With PET-MAD-S 1.6 (machine-learned potential), we obtain for the (11-20) surface of InGaF6 (R-3) (10.3 Å film) a surface energy γ of 0.83 J/m^2.

With r2SCAN+D3(BJ), we obtain for Br2 Cd1 I2 Pb1 (C2/m) a m_h* (harmonic average over directions) of 0.834 m₀.

With DFT-PBEsol, we obtain for a neutral Y monovacancy in Ga2 Mg3 Pt1 Y3 (P31m) (27-atom cell) an electronic DOS in a window of about ±0.4 eV centered on the Fermi energy of 0.772 states/eV per atom.

With optB86b-vdW, we obtain for a (100) thin film of In1 Pt4 (about 9 Å thick ({310} on the underlying cubic axes), with Ni for the outermost Pt) a workfunction of 4.89 eV.

With r2SCAN+D3(BJ), we obtain for a Se dopant on an As site (next to 4 In) in As3 Ga3 In4 Sb4 (P1) (1 in 6) (remark: doubtful) a substitution energy of -0.04 eV.

Calculations on a S dopant on a Se site in Se4 Ti5 (I4/m) (1 in 12) with DFT (r2SCAN) yield an a of 9.658 Å, a lattice parameter c of 3.485 Å, a mean distance between the dopant and its 6 nearest neighbours of 2.510 Å and a volumetric strain based on volume per atom of -0.784 %.

Calculations on the C1 Sc6 Si2(111) surface (Fm3̄m) (5.0 Å film) with PET-MAD-S 1.6 (machine-learned potential) yield a surface energy γ of 1.33 J/m^2.

With DFT (r2SCAN), we obtain for Hf2 Zn3 (Cmcm) a volume per atom of 17.2 A^3/atom.

Calculations on C1 Ga3 N2 P1 Si1 (Pm) with hybrid DFT (HSE06) yield a calculated energy gap of 1.48 eV.

With r2SCAN+SOC, we obtain for the Ag1 Sr8(100) surface (I4/mmm) (13.7 Å film) (remark: doubtful: it includes the strain energy of another functional's geometry) a surface energy γ of 0.34 J/m^2.

With DFT (r2SCAN), we obtain for the Au1 Bi1 Ca1 Se3(100) surface (P2₁/m) (15.1 Å film) (remark: doubtful: it includes the strain energy of another functional's geometry) a surface energy γ of 0.41 J/m^2.

Calculations on FrLuSe2 (R-3m) with DFT (r2SCAN) yield a m_e* of 0.42 m₀.

Calculations on a neutral N monovacancy (site 1 of 3) in In5 N3 P2 (R3m) (30-atom cell) with DFT (r2SCAN) yield an average outward displacement of the defect's nearest neighbors of 0.034 Å and a maximum atomic displacement in the host lattice of 0.184 Å.

With DFT (r2SCAN), we obtain for the neutral F interstitial in ordered MoS₀.₂₅Se₀.₅Te₁.₂₅ (P3m1) (36-atom cell) (remark: doubtful) a cell spin magnetic moment of 0.370 Bohr magnetons and a largest atomic spin magnetic moment of 0.096 Bohr magnetons.

With HISS, we obtain for Pd substituting for Rh (next to 4 Mg, 6 Rh and 4 Ti) in MgTi2Rh3 (P4/mmm) (1 in 12) an electronic DOS in a window of about ±0.4 eV centered on the Fermi energy of 0.454 states/eV per atom.

With DFT (r2SCAN), we obtain for a neutral Ta-on-In antisite (next to 6 In and 6 Ta) in TaNbInC (P-6m2) (32-atom cell, from the pure elements) an energy of formation of 0.23 eV.

Calculations on AgInGa2 (P4/mmm) with MS1 yield an electronic DOS in a window of about ±0.4 eV centered on the Fermi energy of 0.350 states/eV per atom.

Calculations on Se substituting for B in YNi3AuB (P-31m) (1 in 6) with SCAN+rVV10 yield an electronic DOS in a window of about ±0.4 eV centered on the Fermi energy of 0.475 states/eV per atom.

With GW (G0W0@HSE06), we obtain for Pb substituting for In in La2ScInO6 (P21/c) (1 in 4) (remark: doubtful) a calculated widest gap in the density of states around E_F of 2.459 eV.

With SevenNet-0 (machine-learned potential), we obtain for the (110) surface of TiMoN (I41md) (7.4 Å film) a surface energy γ of 2.12 J/m^2.

When Mg2SiO4 (forsterite, Pnma) is measured, the optical gap is 7.5 eV (single crystal, onset of absorption, possibly excitonic, band gap may be higher, optical transmission). Calculations on wadsleyite (dimagnesium silicate) (Imma) with GW (G0W0@r2SCAN) yield a calculated widest gap in the density of states around E_F of 7.870 eV and a calculated gap between the highest occupied and lowest unoccupied levels of 7.870 eV.

Calculations on a neutral Ru monovacancy (site 1 of 3) in Al6 Cu2 Ir1 Ru3 (P4mm) (48-atom cell, from the pure elements) with MACE-MPA-0 (machine-learned potential) yield an energy of formation of 1.11 eV.

Calculations on the ordered Sr₀.₅Ca₀.₅CuP(112̄0) surface (P3̄m1) (6.0 Å film) with hybrid DFT (HSE06) yield a calculated direct band gap of 1.122 eV.

With hybrid DFT (HSE06), we obtain for the Ir2 Pd1 Sn4(101̄1) surface (R3̄m) (10.8 Å film) a calculated energy gap of 0.00 eV.

Calculations on a neutral Ga-on-In antisite (site 1 of 5) in In5Ga2PSb6 (Cm) (42-atom cell) with SCAN yield a calculated gap between the highest occupied and lowest unoccupied levels of 0.000 eV.

With SCAN+rVV10, we obtain for BeZnS2 (Pna21) (remark: doubtful: it includes the strain energy of another functional's geometry) a ΔH_f of -1.13 eV/atom.

With hybrid DFT (HSE06), we obtain for Cs1 La1 Te2 (P6₃/mmc) a calculated widest gap in the density of states around E_F of 2.320 eV and a calculated gap between the highest occupied and lowest unoccupied levels of 2.320 eV.

Calculations on the Heusler NbNi₂Ga(110) surface (8.4 Å film) with DFT (LDA) yield an electronic DOS in a window of about ±0.2 eV centered on the Fermi energy of 0.791 states/eV per atom.

Calculations on the Ir3 Ru2 Zn1(110) surface (P4/mmm) (5.7 Å film) with hybrid DFT (HSE06) yield an electronic DOS in a window of about ±0.2 eV centered on the Fermi energy of 0.832 states/eV per atom.

Calculations on a neutral Ga monovacancy (site 1 of 2) in ordered Ga₀.₅Al₀.₅P₀.₁₂₅As₀.₈₇₅ (R3) (32-atom cell, from the pure elements) with r2SCAN+D3(BJ)-ATM+SOC (remark: doubtful: it includes the strain energy of another functional's geometry) yield an energy of formation of 3.44 eV.

When CaMoO4 (I41/a) is measured, the volume is 12.98 Å³/atom (diffraction). With CHGNet 0.3.0 (machine-learned potential), we obtain for scheelite-type calcium molybdenum oxide a volume per atom of 13.6 A^3/atom.

With MACE-MPA-0 (machine-learned potential), we obtain for Ir1 Pt1 Ru4 W2 (Amm2) a polycrystalline transverse sound velocity of 3.300 km/s and a Debye temperature from elastic wave velocities of 448.2 K.